Simulation summary

[DFT (PBEsol)] manganese(II) chromite (space group No. 12): V/N = 10.3 Å³ per atom; vs measured: MnCr2O4 (Fd-3m): volume 10.72 Å³/atom (diffraction)
[DFT (PBEsol)] AuAg2In (space group No. 187): V/N = 18.1 Å³ per atom